We ran DFT (r2SCAN) on Ba3RhO6 (C2/m) (remark: has imaginary modes; without LO-TO splitting) and found that its top optical phonon is 675 cm⁻¹.
When Au2O3 (Fdd2, #43) is calculated with DFT (r2SCAN) (remark: without LO-TO splitting), the top optical phonon is 619 cm⁻¹.
When Ba3Ga2SnO8 (P-3m1, #164) is calculated with DFT (r2SCAN) (remark: has imaginary modes; without LO-TO splitting), the top optical phonon is 782 cm⁻¹.
When HfZrO4 (I41md) is calculated with DFT (r2SCAN) (remark: without LO-TO splitting), the top optical phonon is 724 cm⁻¹.
When elpasolite Cs2NaScF6 is calculated with DFT (r2SCAN) (remark: without LO-TO splitting), the top optical phonon is 481 cm⁻¹.
We ran DFT (r2SCAN) on ordered Mg0.125Cd0.875O (P3m1, #156) (remark: without LO-TO splitting) and found that its top optical phonon is 513 cm⁻¹.
We ran DFT (r2SCAN) on Li6Nb2O7 (P-1, #2) (remark: has imaginary modes; without LO-TO splitting) and found that its top optical phonon is 741 cm⁻¹.
When Ag3NbTe4 (P-43m) is calculated with r²SCAN+rVV10 (remark: without LO-TO splitting), the top optical phonon is 234 cm⁻¹.
We ran DFT (r2SCAN) on Ba2AuScO6 (Fm-3m, #225) (remark: without LO-TO splitting) and found that its top optical phonon is 716 cm⁻¹.
When Ba4Nb3O10 (I4/mmm, #139) is calculated with DFT (r2SCAN) (remark: without LO-TO splitting), the top optical phonon is 546 cm⁻¹.
When HP-KB3O5 is calculated with DFT (r2SCAN) (remark: without LO-TO splitting), the top optical phonon is 1425 cm⁻¹.
We ran DFT (r2SCAN) on cubic HfP2O7 (Pa-3, #205) (remark: has imaginary modes; without LO-TO splitting) and found that its top optical phonon is 1294 cm⁻¹.
When SrHfO3 (Cmcm, #63) is calculated with DFT (r2SCAN) (remark: has imaginary modes; without LO-TO splitting), the top optical phonon is 824 cm⁻¹.
We ran DFT (r2SCAN) on CaAgIrF6 (P-31c, #163) (remark: has imaginary modes; without LO-TO splitting) and found that its top optical phonon is 524 cm⁻¹.
We ran DFT (r2SCAN) on NaSm3GeS7 (P6_3, #173) (remark: without LO-TO splitting) and found that its top optical phonon is 427 cm⁻¹.
When Ca3ZnAl4O10 (Pca2_1, #29) is calculated with DFT (r2SCAN) (remark: without LO-TO splitting), the top optical phonon is 937 cm⁻¹.
We ran r²SCAN+rVV10 on C4H7CuNO5 (P2_1/c, #14) (remark: without LO-TO splitting) and found that its top optical phonon is 3457 cm⁻¹.
We ran r²SCAN+U on o-LuMnO3 (remark: without LO-TO splitting) and found that its top optical phonon is 617 cm⁻¹. Experimentally, LuMnO3 (P63cm) has a highest zone-centre phonon of 689 cm⁻¹ (single crystal, Raman).
We ran r²SCAN+rVV10 on ordered Ba0.5Sr0.25Ca0.25S (P2/m, #10) (remark: without LO-TO splitting) and found that its top optical phonon is 255 cm⁻¹.
We ran DFT (r2SCAN) on CaMg3O4 (Cmmm, #65) (remark: without LO-TO splitting) and found that its top optical phonon is 592 cm⁻¹.
We ran r²SCAN+rVV10 on CrSnSe3 (P2_1/m, #11) (remark: without LO-TO splitting) and found that its top optical phonon is 263 cm⁻¹.
We ran DFT (r2SCAN) on Y4Si2O7S3 (I4_1/amd, #141) (remark: has imaginary modes; without LO-TO splitting) and found that its top optical phonon is 1053 cm⁻¹.
We ran r²SCAN+rVV10 on VTe2 (C2/m, #12) (remark: without LO-TO splitting) and found that its top optical phonon is 264 cm⁻¹.
When BaHfF6 (R-3m, #166) is calculated with DFT (r2SCAN) (remark: has imaginary modes; without LO-TO splitting), the top optical phonon is 608 cm⁻¹.